Highest zone-center phonon (calculated without LO-TO splitting), by material and method

### BiB3O6 (C2)
| source | value | notes |
|---|---|---|
| experiment | 1484 cm⁻¹ | single crystal, 300 K, polarized infrared reflectivity |
| r²SCAN+rVV10 | 1374 cm⁻¹ | calculated |

### Bi2SnTe4 (R-3m)
| source | value | notes |
|---|---|---|
| experiment | 131 cm⁻¹ | single crystal, Raman at 514 nm |
| LDA | 141.3 cm⁻¹ | calculated |
| rVV10 | 131.4 cm⁻¹ | calculated |
| GFN1-xTB (tight binding) | 201 cm⁻¹ | calculated |

### La2CuO4 (Cmce)
| source | value | notes |
|---|---|---|
| experiment | 684 cm⁻¹ | 10 K, infrared reflectance with Kramers-Kronig analysis |
| r2SCAN | 658.9 cm⁻¹ | calculated |
| MACE-MPA-0 (machine-learned potential) | 592.6 cm⁻¹ | calculated |
| PBEsol | 661.9 cm⁻¹ | calculated |

### tetradymite-type Bi2TeSe2
| source | value | notes |
|---|---|---|
| experiment | 159 cm⁻¹ | rhombohedral tetradymite-type, 300 K, polarised micro-Raman |
| r²SCAN+D3(BJ) | 172.3 cm⁻¹ | calculated |
| optB86b-vdW | 165.4 cm⁻¹ | calculated |
| LDA | 167.8 cm⁻¹ | calculated |

### rutile-type FeF2
| source | value | notes |
|---|---|---|
| experiment | 494 cm⁻¹ | Raman |
| experiment | 496 cm⁻¹ | polarized Raman scattering at room temperature |
| PBE | 459.7 cm⁻¹ | calculated |
| r2SCAN | 508.2 cm⁻¹ | calculated |
| PBEsol | 482 cm⁻¹ | calculated |

### kagome-staircase Ni3V2O8
| source | value | notes |
|---|---|---|
| experiment | 885 cm⁻¹ | orthorhombic Kagome-staircase, powder, 300 K, FTIR transmission |
| PBEsol+U | 885 cm⁻¹ | calculated |
| r²SCAN+U | 891 cm⁻¹ | calculated |

### NbAs (I41md)
| source | value | notes |
|---|---|---|
| experiment | 275 cm⁻¹ | body-centred tetragonal, non-centrosymmetric (C4v), single crystal, 300 K, Raman spectroscopy |
| PBEsol | 271.9 cm⁻¹ | calculated |
| PBE | 258.1 cm⁻¹ | calculated |
| r2SCAN | 268 cm⁻¹ | calculated |

### rhombohedral BaTiO3
| source | value | notes |
|---|---|---|
| experiment | 522 cm⁻¹ | single crystal, Raman scattering |
| r2SCAN | 541 cm⁻¹ | calculated |
| LDA | 511 cm⁻¹ | calculated |
| PBEsol | 517 cm⁻¹ | calculated |

### α-NO2
| source | value | notes |
|---|---|---|
| experiment | 1724 cm⁻¹ | Raman |
| PET-OMat-S+D3(BJ) (machine-learned potential) | 1788 cm⁻¹ | calculated |
| r²SCAN+D3(BJ) | 1799 cm⁻¹ | calculated |
| LDA | 1843 cm⁻¹ | calculated |

### orthorhombic MgSiN2 (Pna21)
| source | value | notes |
|---|---|---|
| experiment | 1026 cm⁻¹ | wurtzite-derived orthorhombic, powder, Raman |
| PBEsol | 946.2 cm⁻¹ | calculated |
| r2SCAN | 968.2 cm⁻¹ | calculated |
| PBE | 930.6 cm⁻¹ | calculated |

### pyrochlore Lu2Mn2O7
| source | value | notes |
|---|---|---|
| experiment | 598 cm⁻¹ | powder, Raman |
| r²SCAN+U | 728 cm⁻¹ | calculated |

### thortveitite-type Mg2As2O7
| source | value | notes |
|---|---|---|
| experiment | 1006 cm⁻¹ | powder, highest infrared absorption maximum |
| r2SCAN | 1008 cm⁻¹ | calculated |
| PBEsol | 971.6 cm⁻¹ | calculated |
| PBE | 931.8 cm⁻¹ | calculated |

### Bi2Te3 (R-3m)
| source | value | notes |
|---|---|---|
| experiment | 134 cm⁻¹ | tetradymite, Raman spectroscopy |
| LDA | 141.1 cm⁻¹ | calculated |
| PET-OMat-S+D3(BJ) (machine-learned potential) | 144.8 cm⁻¹ | calculated |
| PBE | 137 cm⁻¹ | calculated |

### AgInTe2 (I-42d)
| source | value | notes |
|---|---|---|
| experiment | 168 cm⁻¹ | far-infrared reflectivity |
| PBEsol | 164.9 cm⁻¹ | calculated |
| LDA | 171.4 cm⁻¹ | calculated |
| r2SCAN | 163.9 cm⁻¹ | calculated |

### CsLaNb2O7 (P4/mmm)
| source | value | notes |
|---|---|---|
| experiment | 930 cm⁻¹ | powder, Raman |
| r2SCAN | 931 cm⁻¹ | calculated |

### low-temperature 2H-BaMnO3
| source | value | notes |
|---|---|---|
| experiment | 661 cm⁻¹ | at 10 K, by Raman scattering, on a polycrystal |
| r²SCAN+U | 669 cm⁻¹ | calculated |